Calculated properties

Within DFT (PBE), AuAg (space group P-6m2) is found to have a ρ_calc of 14.13 g cm⁻³, an average nearest-neighbour interatomic distance of 2.936 Å, a unit cell dimension a of 2.936 Å, a cell parameter along the c axis of 4.797 Å and a minimum nearest-neighbour distance for Au of 2.936 Å.
delta-tantalum nitride was studied in DFT (LDA), where its ρ_calc equals 15.63 g cm⁻³, its average nearest-neighbour interatomic distance equals 2.180 Å, its unit cell dimension a equals 4.359 Å and its mean bond length between the Ta site and its 6 nearest neighbours equals 2.180 Å. In experiments on TaN (Fm-3m), the density is 15.6 g/cm³ (δ, fcc) and a = 4.336 Å (δ, NaCl type, 298 K).
ThRu2 (space group Fd-3m) (+2% biaxial strain in the (001) plane) was studied in DFT (r2SCAN), where its ρ_calc equals 12.92 g cm⁻³, its average nearest-neighbour interatomic distance equals 2.814 Å, its shortest Th–neighbor distance in the first coordination shell equals 3.085 Å, its largest Th–ligand distance in the first coordination shell equals 3.312 Å and its strain perpendicular to the (001) plane equals -3.575 %.
CaCdAsI (space group Pmm2) was studied in DFT (PBE), where its ρ_calc equals 3.693 g cm⁻³, its average nearest-neighbour interatomic distance equals 2.784 Å, its unit cell dimension a equals 4.665 Å, its b lattice parameter equals 4.989 Å, its cell parameter along the c axis equals 6.845 Å and its mean bond length between the Cd site and its 2 nearest neighbours equals 2.580 Å.
MnNi3 (space group Pm-3m, #221) (-0.8% (110) biaxial strain) was studied in DFT (LDA), where its ρ_calc equals 9.384 g cm⁻³, its average nearest-neighbour interatomic distance equals 2.424 Å, its shortest Ni–neighbor distance in the first coordination shell equals 2.424 Å, its largest Ni–ligand distance in the first coordination shell equals 2.459 Å and its strain perpendicular to the (110) plane equals 0.612 %.
Li2I3 (space group R-3c, #167) was studied in DFT (PBEsol), where its ρ_calc equals 4.597 g cm⁻³, its average nearest-neighbour interatomic distance equals 2.825 Å, its unit cell dimension a equals 7.383 Å, its cell parameter along the c axis equals 18.12 Å and its mean bond length between the Li site and its 6 nearest neighbours equals 2.884 Å.
Within DFT (LDA), anatase hafnium oxide (space group I41/amd, #141) is found to have a ρ_calc of 8.563 g cm⁻³, an average nearest-neighbour interatomic distance of 2.040 Å, a unit cell dimension a of 3.956 Å, a cell parameter along the c axis of 10.43 Å and a mean bond length between the Hf site and its 6 nearest neighbours of 2.063 Å. Experiment gives HfO2 (tetragonal, P42/nmc) a density of 10 g/cm³.
K3SbNb2O9 (space group P4/mmm) was studied in DFT (PBE), where its ρ_calc equals 4.836 g cm⁻³, its average nearest-neighbour interatomic distance equals 2.176 Å, its unit cell dimension a equals 4.027 Å, its cell parameter along the c axis equals 12.04 Å and its mean bond length between the Sb site and its 6 nearest neighbours equals 2.013 Å.
HfSiC2 (space group R3m, #160) was studied in DFT (PBEsol), where its ρ_calc equals 7.384 g cm⁻³, its average nearest-neighbour interatomic distance equals 1.964 Å, its unit cell dimension a equals 3.281 Å and its mean bond length between the Hf site and its 4 nearest neighbours equals 2.121 Å.
Within DFT (PBEsol), BC2O (space group Pmm2, #25) is found to have a ρ_calc of 2.239 g cm⁻³, an average nearest-neighbour interatomic distance of 1.371 Å, a unit cell dimension a of 2.480 Å, a b lattice parameter of 2.872 Å, a cell parameter along the c axis of 5.294 Å and a mean bond length between the O site and its 4 nearest neighbours of 1.938 Å.
M'-lutetium tantalate (space group P2/c, #13) was studied in DFT (PBEsol), where its ρ_calc equals 10.07 g cm⁻³, its average nearest-neighbour interatomic distance equals 1.967 Å, its unit cell dimension a equals 5.028 Å, its b lattice parameter equals 5.332 Å, its cell parameter along the c axis equals 5.198 Å and its interaxial angle β in the conventional cell equals 96.17 deg. Measurements on it find a = 5.237, b = 5.424, c = 5.058 Å (M'-type fergusonite, P2/a, ceramic, P2/a setting, powder XRD, on the paper's own axes). Measurements on LuTaO4 (phase not stated) find a density of 9.75 g/cm³.
Within DFT (PBE), BiSbSe3 (space group Pmc21, #26) is found to have a ρ_calc of 6.251 g cm⁻³, an average nearest-neighbour interatomic distance of 2.734 Å, a unit cell dimension a of 4.098 Å, a b lattice parameter of 11.53 Å, a cell parameter along the c axis of 12.76 Å and a Se-site bond distance averaged over the first neighbor shell of 2.911 Å.
Within DFT (r2SCAN), V3Al2N (space group P4132, #213) (+1% (001) biaxial strain) is found to have a ρ_calc of 5.051 g cm⁻³, an average nearest-neighbour interatomic distance of 2.193 Å, a shortest Al–neighbor distance in the first coordination shell of 2.451 Å, a largest Al–ligand distance in the first coordination shell of 2.844 Å and a strain perpendicular to the (001) plane of -0.665 %.
Within DFT (PBEsol), GaScNAs (space group P3m1) is found to have a ρ_calc of 4.731 g cm⁻³, an average nearest-neighbour interatomic distance of 2.114 Å, a unit cell dimension a of 3.751 Å, a cell parameter along the c axis of 5.865 Å and a mean bond length between the Sc site and its 3 nearest neighbours of 2.173 Å.
Ce3HfO8 (space group P4/mmm, #123) was studied in DFT (PBEsol), where its ρ_calc equals 8.088 g cm⁻³, its average nearest-neighbour interatomic distance equals 2.282 Å, its unit cell dimension a equals 3.742 Å, its cell parameter along the c axis equals 10.65 Å and its mean bond length between the Hf site and its 8 nearest neighbours equals 2.234 Å.
Within DFT (PBEsol), Sr2HfSnO6 (space group I4/m) is found to have a ρ_calc of 7.072 g cm⁻³, an average nearest-neighbour interatomic distance of 2.164 Å, a unit cell dimension a of 5.698 Å, a cell parameter along the c axis of 8.221 Å and a mean bond length between the Hf site and its 6 nearest neighbours of 2.056 Å.
Within DFT (PBE), Ag6SiCrO8 (space group R3, #146) is found to have a ρ_calc of 5.854 g cm⁻³, an average nearest-neighbour interatomic distance of 1.855 Å, a unit cell dimension a of 9.126 Å, a cell parameter along the c axis of 10.09 Å and a mean bond length between the Cr site and its 4 nearest neighbours of 1.678 Å.
Within DFT (LDA), PdCo3Si8 (space group Cmmm, #65) is found to have a ρ_calc of 5.448 g cm⁻³, an average nearest-neighbour interatomic distance of 2.285 Å, a unit cell dimension a of 7.569 Å, a b lattice parameter of 10.88 Å, a cell parameter along the c axis of 3.761 Å and a mean bond length between the Pd site and its 8 nearest neighbours of 2.432 Å.
Within DFT (PBEsol), TiNb (space group R-3m, #166) is found to have a ρ_calc of 6.743 g cm⁻³, an average nearest-neighbour interatomic distance of 2.900 Å, a unit cell dimension a of 2.910 Å, a cell parameter along the c axis of 14.18 Å and a minimum nearest-neighbour distance for Nb of 2.900 Å.
Within DFT (PBEsol), arsenic pentaselenide (space group Fdd2, #43) is found to have a ρ_calc of 4.403 g cm⁻³, an average nearest-neighbour interatomic distance of 2.373 Å, a unit cell dimension a of 10.18 Å, a b lattice parameter of 22.82 Å, a cell parameter along the c axis of 7.073 Å and a mean bond length between the As site and its 4 nearest neighbours of 2.657 Å. When As2Se5 (amorphous, glass) is measured, the density is 4.53 g/cm³.
Within DFT (PBEsol), NiRuAl2 (space group P4/mmm, #123) is found to have a ρ_calc of 7.078 g cm⁻³, an average nearest-neighbour interatomic distance of 2.535 Å, a unit cell dimension a of 2.972 Å, a cell parameter along the c axis of 5.677 Å and a mean bond length between the Ru site and its 14 nearest neighbours of 2.705 Å.
rock salt gadolinium nitride (-0.5% (110) biaxial strain) was studied in DFT (PBE), where its ρ_calc equals 9.251 g cm⁻³, its average nearest-neighbour interatomic distance equals 2.480 Å, its shortest Gd–neighbor distance in the first coordination shell equals 2.480 Å, its largest Gd–ligand distance in the first coordination shell equals 2.490 Å and its strain perpendicular to the (110) plane equals 0.282 %. Experiment gives unstrained GdN (cubic, Fm-3m) a density of 9.1 g/cm³ (298 K).
ZrVH3 (space group Cmcm, #63) was studied in DFT (PBEsol), where its ρ_calc equals 5.632 g cm⁻³, its average nearest-neighbour interatomic distance equals 1.844 Å, its unit cell dimension a equals 3.523 Å, its b lattice parameter equals 10.93 Å, its cell parameter along the c axis equals 4.446 Å and its mean bond length between the V site and its 4 nearest neighbours equals 1.786 Å.
Sr2TaSnO6 (space group P4/mmm, #123) was studied in DFT (PBE), where its ρ_calc equals 6.654 g cm⁻³, its average nearest-neighbour interatomic distance equals 2.197 Å, its unit cell dimension a equals 4.131 Å, its cell parameter along the c axis equals 8.347 Å and its mean bond length between the Ta site and its 6 nearest neighbours equals 2.028 Å.